First-principles data

HfZrI4 (space group P21/m) was studied in r2SCAN+rVV10, where its computed min. direct gap equals 0.43 eV.
Ti(SCN)2S (space group P1) was studied in r2SCAN+rVV10, where its lowest optical phonon frequency equals 89 cm^-1, its maximum zone-center phonon frequency with LO-TO splitting equals 2165 cm^-1, its total width of the hyperbolic bands equals 289 cm^-1 and its lowest polar phonon frequency equals 185 cm^-1.
Hf2ZrN3I3 (space group Pmmn) was studied in r2SCAN+rVV10, where its electron density-of-states effective mass equals 1.23 m₀, its lightest principal electron mass equals 0.30 m₀, its vertical energy gap from the conduction band edge to the next band up equals 1.50 eV, its density of states effective mass of holes mdh equals 0.68 m₀, its smallest principal effective mass of holes equals 0.18 m₀ and its largest principal effective mass of holes equals 1.73 m₀.
In the lab, Na5LuW4O16 (I41/a) shows a volume of 14.06 Å³/atom (diffraction). Na5LuW4O16 (space group C2/m) was studied in DFT-r2SCAN, where its average volume per atom equals 14.6 Å³ per atom.